We ran PBEsol on rhombohedral AuLa2Rh3 (R-3m, #166) (remark: without LO-TO splitting) and found that its highest zone-center phonon frequency is 240 cm-1.
Experimentally, unstrained S2Zr (1T trigonal (phase I), P-3m1) has a highest zone-centre phonon of 332.7 cm⁻¹ (powder, Raman scattering). We ran PET-OMat-S+D3(BJ) (machine-learned potential) on hexagonal S2Zr (P63mc, #186) (uniaxially strained by +3% along [11-20], zero transverse strain) (remark: without LO-TO splitting) and found that its highest zone-center phonon frequency is 337 cm-1.
When monoclinic Ca2O6SrW (C2/m, #12) is calculated with Hartree-Fock (remark: without LO-TO splitting), the highest zone-center phonon frequency is 899 cm-1.
We ran PBEsol on tetragonal BaHO2V (P4/mmm, #123) (remark: without LO-TO splitting) and found that its highest zone-center phonon frequency is 929 cm-1.
We ran PBEsol on rhombohedral Ba2BiNbO6 (R-3, #148) (remark: without LO-TO splitting) and found that its highest zone-center phonon frequency is 740 cm-1.
We ran LDA on hexagonal MgPbS2 (P63mc, #186) (remark: without LO-TO splitting) and found that its highest zone-center phonon frequency is 413 cm-1.
When rhombohedral BiSbSe3 (R3m, #160) (under an applied pressure of 3 GPa) is calculated with rVV10 (remark: without LO-TO splitting), the highest zone-center phonon frequency is 191 cm-1.
We ran r2SCAN on base-centered orthorhombic (BCO) NiTi ((001) plane strained biaxially by -1.5%, remaining dimensions unchanged) (remark: without LO-TO splitting) and found that its highest zone-center phonon frequency is 274 cm-1.
When MgBeGe2P4 (I-4) (+2% biaxial strain in the (110) plane) is calculated with PET-OMAD-S (machine-learned potential) (remark: without LO-TO splitting), the highest zone-center phonon frequency is 517 cm-1.
When tetragonal BeCdHg2Te4 (P-42m, #111) is calculated with r2SCAN (remark: without LO-TO splitting), the highest zone-center phonon frequency is 387 cm-1.
When YRu2P2 (I4/mmm) is calculated with r2SCAN (remark: without LO-TO splitting), the highest zone-center phonon frequency is 415 cm-1.
When rhombohedral O8PSr3V (R3m, #160) is calculated with PBE0 (remark: without LO-TO splitting), the highest zone-center phonon frequency is 1055 cm-1.
We ran PBEsol on Al3As2Sb (Imm2) (+3% biaxial strain in the (010) plane) (remark: without LO-TO splitting) and found that its highest zone-center phonon frequency is 336 cm-1.
When rhombohedral GeHfS2 (R-3m, #166) (using the HfSnS2 cell parameters) is calculated with HSE06 (remark: without LO-TO splitting), the highest zone-center phonon frequency is 336 cm-1.
We ran PBEsol on tetragonal AlBi2Tl (I-42d, #122) (remark: without LO-TO splitting) and found that its highest zone-center phonon frequency is 273 cm-1.
Experiment gives unstrained Al2MgO4 (cubic spinel, Fd-3m) a highest zone-centre phonon of 768 cm⁻¹ (single crystal, confocal Raman). When CaTi2O4-type Al2MgO4 (uniaxially strained by +1% along [001], zero transverse strain) is calculated with PBEsol (remark: without LO-TO splitting), the highest zone-center phonon frequency is 768 cm-1.
When orthorhombic GePtRuSi (Pmc21, #26) is calculated with MACE-MPA-0 (machine-learned potential) (remark: without LO-TO splitting), the highest zone-center phonon frequency is 365 cm-1.
We ran PET-MAD-S 1.6 (machine-learned potential) on hexagonal FrTe2Y (P63/mmc, #194) (remark: without LO-TO splitting) and found that its highest zone-center phonon frequency is 171 cm-1.
Experimentally, unstrained N3Rb (I4/mcm) has a highest zone-centre phonon of 2008 cm⁻¹ (infrared). When tetragonal N3Rb (I4/mcm, #140) (using the CsN3 cell parameters) is calculated with r2SCAN (remark: without LO-TO splitting), the highest zone-center phonon frequency is 2078 cm-1.
When orthorhombic Cd3PbSSe3 (Pmm2, #25) is calculated with r2SCAN (remark: without LO-TO splitting), the highest zone-center phonon frequency is 252 cm-1.
When tetragonal AgAuZr (I4mm, #107) is calculated with PET-OMat-S (machine-learned potential) (remark: without LO-TO splitting), the highest zone-center phonon frequency is 184 cm-1.
We ran HSE06 on tetragonal NiSiSr (P4/nmm, #129) (remark: without LO-TO splitting) and found that its highest zone-center phonon frequency is 352 cm-1.
When orthorhombic Ge2Zr (Cmcm, #63) is calculated with PBEsol (remark: without LO-TO splitting), the highest zone-center phonon frequency is 256 cm-1.
We ran PBEsol on Al4SiC4 (P63mc) (+1.5% uniaxial strain along [11-20]) (remark: without LO-TO splitting) and found that its highest zone-center phonon frequency is 889 cm-1.